Task: estimate the DFT-r2SCAN result for TiZnBi (space group I4/mmm).
Answer: volume per atom 20.4 Å³/atom

Q: What does SevenNet-l3i5 (machine-learned potential) give for MgHF (space group No. 129)?
A: The volume per atom is 9.6 Å³/atom.

Task: estimate the DFT-PBEsol result for Mn3PdPt2 (space group No. 156) (ferromagnetic (11-20) planes stacked antiferromagnetically).
Answer: volume per atom 13.8 Å³/atom

Q: What does DFT-r2SCAN give for Sn4Cu2La3 (space group No. 12) ((100) in-plane biaxial strain of +2%)?
A: The volume per atom is 27.4 Å³/atom.

Q: What does SevenNet-l3i5 (machine-learned potential) give for Cu2Ge (space group No. 62) (remark: doubtful: it relaxed to a cell whose proportions differ from the given one's by over 8%)?
A: The volume per atom is 13.5 Å³/atom.

When unstrained Ti3NiS6 (R-3) is measured, the volume is 16.95 Å³/atom (diffraction).
Q: What does PET-MAD-S 1.6 (machine-learned potential) give for Ti3NiS6 (space group R-3) (+0.8% biaxial strain in the (0001) plane)?
A: The volume per atom is 17.1 Å³/atom.

Task: estimate the BEEF-vdW result for GeSiO4 (space group No. 109) ((001) in-plane biaxial strain of -3%).
Answer: volume per atom 8.5 Å³/atom

Q: What does DFT-PBEsol give for TiVCSi (space group P-3m1) (-2.4% uniaxial strain along [0001])?
A: The volume per atom is 11.7 Å³/atom.